Simulation summary

* α-Ga4GeO8 [C2/m]: MACE-MPA-0 (machine-learned potential) cell volume per atom 11 Å^3/atom; vs lab value: volume = 10.84 Å³/atom (diffraction)
* Al3 Nb2 Ni1 [P6_3/mmc, no. 194], (10-10) biaxial strain, ε = -1.2%: PBEsol cell volume per atom 14 Å^3/atom
* C16H8F6O6S2 [P-1, no. 2], at 0.5 gigapascals: HSE06+D3 cell volume per atom 11 Å^3/atom; vs lab value: C16H8F6O6S2 (P-1) at ambient pressure: volume = 11.34 Å³/atom (100 K, diffraction)
* Al1 Ca2 Cu3 Sn4 [P-4m2, no. 115]: PET-OMat-S (machine-learned potential) cell volume per atom 22 Å^3/atom